Computed values

rock-salt RbBr (Fm-3m); LAK; cell volume per atom 40.7 Å³ per atom; vs observed: volume = 40.65 Å³/atom (diffraction)
monoclinic Ge4ScBi3Te10 (Pm, monoclinic); LAK; mh* (harmonic average over directions) 0.168 m_e
hexagonal ordered ZnSe0.5S0.5 (P6_3mc, hexagonal); DFT-PBEsol; frequency of the lowest Γ-point optical mode (negative values denote imaginary frequencies) 39.42 1/cm; mean electronic dielectric constant ε∞ 6.660; isotropically averaged refractive index n(λ → ∞) 2.581
monoclinic ordered In1.5Al0.5O3 (Cm, monoclinic); DFT-HSE06; calculated band gap Eg 3.29 eV
trigonal ordered W0.75Mo0.25S1.75Se0.25 (P3m1, trigonal), -1.5% uniaxial strain along [1-100], other dimensions held; MACE-MPA-0+D3(BJ) (machine-learned potential); strain energy 3.390 meV/atom; uniaxial tensile stress (negative in compression) -4.067 GPa
MnGeO3 (R3c); rigid-ion Morse (force field) (remark: not the ground state; doubtful); elastic stiffness constant C44 108.5 GPa; polycrystalline Poisson's ratio ν (Hill average) 0.270; polycrystalline longitudinal sound velocity 7.886 km s⁻¹; polycrystalline transverse sound velocity 4.428 km s⁻¹; elastic-constant Debye temperature TD 681.8 K; vs observed: MnGeO3 (ilmenite structure, R-3): longitudinal speed of sound = 6.96 km/s (polycrystal), transverse speed of sound = 3.61 km/s (polycrystal); MnGeO3 (orthopyroxene (enstatite type), Pbca): Debye temperature = 230 K (calorimetric, from heat capacity between 15.6 and 29 K)
orthorhombic ordered W0.75Mo0.25Se1.5Te0.5 (Pmm2, orthorhombic); DFT-PBE; effective mass of electrons 0.60 m_e
rock-salt BaSe (Fm-3m), +2.4% biaxial strain in the (001) plane; DFT-PBE; calculated direct band gap 2.217 eV; vs observed: unstrained BaSe (NaCl structure, Fm-3m): smallest direct gap = 3.66 eV (2 K, at X)
tetragonal ordered PbHf0.5Ti0.5O3 (P4mm, tetragonal), -1.5% biaxial strain in the (100) plane; DFT-r2SCAN; cell volume per atom 13.3 Å³ per atom
rhombohedral MnSe (R-3m, rhombohedral), +2% biaxial strain in the (0001) plane; PBEsol+U (remark: doubtful: it includes the strain energy of another functional's geometry); strain energy 1.528 meV/atom
monoclinic WGeSiO6 (P2, monoclinic); DFT-PBE; formation energy from the elements -2.00 eV per atom
hexagonal MoSeTe (P-6m2, hexagonal); rev-vdW-DF2 (remark: doubtful); mh* (harmonic average over directions) 0.918 m_e
tetragonal HfNiSi2 (P4/mmm, tetragonal); MACE-MPA-0 (machine-learned potential); formation energy from the elements -0.44 eV per atom
tetragonal Cu2CaSiTe4 (I-42m, tetragonal); PET-OMAD-S (machine-learned potential) (remark: without LO-TO splitting); highest phonon wavenumber at q = 0 (without LO–TO splitting) 356 1/cm
LiBiCl6 (R-3); PET-OMat-S (machine-learned potential) (remark: without LO-TO splitting); highest phonon wavenumber at q = 0 (without LO–TO splitting) 257 1/cm
B2 MgAu; DFT-PBEsol; cell volume per atom 17.3 Å³ per atom; vs observed: volume = 17.48 Å³/atom (diffraction)
A15 V3Ga (Pm-3n), +2.25% shear strain between [110] and [001]; DFT-r2SCAN; DOS within ~0.2 eV of EF 1.675 states/eV per atom; strain energy 0.240 meV/atom; shear component of the stress tensor 0.326 GPa
orthorhombic ordered NiGe0.5Si0.5 (Pmc2_1, orthorhombic), +1.5% uniaxial strain along [100]; DFT-PBEsol; longest Ge–X distance (X = first-shell neighbor) 2.421 Å; mean transverse normal strain -0.667 %
tetragonal CoNi3Al4 (P4/mmm, tetragonal), +1.5% biaxial strain in the (001) plane, other dimensions held; DFT-PBEsol; DOS within ~0.2 eV of EF 0.631 states/eV per atom; strain energy 5.799 meV/atom; mean in-plane normal stress in the tension-positive convention 5.268 GPa
Hf2SSe3 (P-3m1), +2% biaxial strain in the (0001) plane; DFT-r2SCAN; calculated direct band gap 1.557 eV; vs observed: unstrained Hf2SSe3 (alloy, P-3m1): band gap = 1.35 eV (300 K, optical absorption edge)
InBP2 (P-4m2); MACE-MPA-0 (machine-learned potential); B0 80 GPa
hexagonal Cu2BiSb (P-6m2, hexagonal), -3% biaxial strain in the (0001) plane; BLYP; DOS within ~0.2 eV of EF 0.451 states/eV per atom; ⟨vF⟩ 7.871 10⁵ m/s; strain energy 12.41 meV/atom; mean in-plane normal stress in the tension-positive convention -2.876 GPa
cubic Ta4InTe4Se4 (F-43m, cubic); DFT (LDA) (remark: doubtful); DOS within ~0.4 eV of EF 0.421 states/eV per atom
tetragonal ScYAl2O6 (I-42m, tetragonal); DFT-PBEsol; mh* (harmonic average over directions) 1.051 m_e
trigonal ordered Ga0.5Al0.5N (P3m1, trigonal), -1.6% biaxial strain in the (0001) plane; DFT-r2SCAN; lattice parameter along the a axis 3.096 Å; cell parameter along the c axis 15.39 Å; density 4.861 g/cc; average distance from each atom to its closest neighbor 1.898 Å; d_min(Al–first shell) 1.885 Å; longest Al–X distance (X = first-shell neighbor) 1.890 Å
tetragonal MgAg2SiSe4 (I-4, tetragonal), on the lattice of MgAg2SiS4; DFT-PBEsol; average distance from each atom to its closest neighbor 2.306 Å; average distance from the Se site to its first coordination shell 2.215 Å
ZnTe (F-43m); DFT-PBE; lattice parameter along the a axis 6.169 Å; density 5.460 g/cc; average distance from each atom to its closest neighbor 2.671 Å; vs observed: a = 6.09 Å (zincblende, 300 K), density = 5.64 g/cm³ (300 K)
GeZn2O3 (Cm); DFT-PBEsol; density 5.582 g/cc; average distance from each atom to its closest neighbor 1.941 Å; lattice parameter along the a axis 17.07 Å; unit-cell parameter b 3.130 Å; cell parameter along the c axis 5.649 Å; angle between the a and c axes of the conventional cell 97.68 degrees
tetragonal Si2CGe (P-4m2, tetragonal), -2% uniaxial strain along [100]; GFN1-xTB (tight binding); cell volume per atom 16.2 Å³ per atom
Zr3S2Se4, 2D form; DFT-PBEsol; E_vac − E_CBM 5.20 eV
TiGe2O6 (C222), on the lattice of TiSi2O6; SevenNet-0 (machine-learned potential); frequency of the lowest Γ-point optical mode (negative values denote imaginary frequencies) -160.3 1/cm
trigonal ordered Sn0.375Ge0.625 (P3m1, trigonal), +1% biaxial strain in the (0001) plane; DFT-PBEsol; cell volume per atom 27.5 Å³ per atom